Simulation summary

With r2SCAN+U, we obtain for Cs$_{4}$NiO$_{5}$ (space group #2) a mass per unit volume of 4.55 g/cm^3 and an energy above the convex hull of competing phases of 42 meV per atom.

With HSE, we obtain for LiLu$_{2}$NbO$_{6}$ (space group #146) a calculated E$_{gap}$ of 5.64 eV.

Calculations on AlRuO4 (space group C2/m) with r2SCAN+rVV10 yield a V/N of 9.7 Å3/atom.

Calculations on Mn$_{3}$Fe$_{2}$O$_{2}$F$_{8}$ (space group #14) with r2SCAN+U yield a V/N of 12.2 Å3/atom.

With r²SCAN, we obtain for LiAlP$_{2}$S$_{6}$ (space group #149) a mass per unit volume of 2.39 g/cm^3, an energy above the convex hull of competing phases of 29 meV per atom and an E$_{coh}$ per atom of 3.71 eV atom⁻¹.

With r²SCAN, we obtain for thiospinel FeInCrS$_{4}$ (space group #74) a calculated minimum direct band gap of 0.39 eV.

Experiment gives Mn2CoGe (F-43m) a saturation moment per atom of 0.7475 μB (polycrystal, 5 K, SQUID). With GGA-PBE, we obtain for inverse Heusler Mn$_{2}$CoGe (space group #216) a highest magnetic moment on any atom of 2.72 Bohr magnetons, a magnetisation μ$_{0M}$ of 0.74 T, a Fermi-level spin polarization magnitude of 100 % and a FM stabilisation energy against the most favourable competing order of 16 meV per magnetic atom.

With r²SCAN, we obtain for LiGdSi (space group #189) a mass per unit volume of 5.15 g/cm^3, an energy above the convex hull of competing phases of -46 meV per atom, an E$_{coh}$ per atom of 4.04 eV atom⁻¹ and a DOS(E$_{F}$) of 0.06 per eV per atom.

Calculations on TiMn$_{6}$Ge$_{6}$ (space group #71) with r²SCAN yield a highest magnetic moment on any atom of 2.48 Bohr magnetons, a magnetisation μ$_{0M}$ of 0.87 T, a Fermi-level spin polarization magnitude of 13 % and a FM stabilisation energy against the most favourable competing order of 49 meV per magnetic atom.

In the lab, Yb5Ag3 (I4/mcm) shows a density of 8.41 g/cm³ (Cr5B3 type, X-ray density, X-ray diffraction). Calculations on Yb$_{5}$Ag$_{3}$ (space group #140) with r²SCAN yield a mass per unit volume of 9.07 g/cm^3, an energy above the convex hull of competing phases of 2 meV per atom, an E$_{coh}$ per atom of 2.63 eV atom⁻¹ and a DOS(E$_{F}$) of 0.97 per eV per atom.

With r²SCAN, we obtain for Mn$_{2}$IrPt$_{2}$Al$_{2}$ (space group #139) a mass per unit volume of 12.27 g/cm^3, an E$_{coh}$ per atom of 5.40 eV atom⁻¹ and a DOS(E$_{F}$) of 0.283 per eV per atom.

Experimentally, CaMgSn (Pnma) has a volume of 26.68 Å³/atom (diffraction). Calculations on CaMgSn (space group #62) with GGA-PBE yield a V/N of 27.3 Å3/atom.

Calculations on RbSnBr$_{3}$ (space group #161) with a fit to the RPA's screening (on r2SCAN's bands) yield an inverse screening radius of 1.10 Å⁻¹.

In the lab, Sr2FeMoO6 (double perovskite, P4/mmm) shows a density of 5714 kg/m³, or 5.714 g/cm³. With r2SCAN+U, we obtain for Sr2FeMoO6 (strontium iron molybdenum oxide) (space group #12) a mass per unit volume of 5.61 g/cm^3.

Measurements on SbSeBr (Pnma) find a band gap of 1.84 eV (SbSI type). With HSE06 with spin-orbit coupling, we obtain for SbSeBr (space group Pnma) a calculated E$_{gap}$ of 1.82 eV.

Calculations on BaSr$_{2}$WO$_{6}$ (space group #146) with r²SCAN yield a bulk elastic modulus of 108 GPa.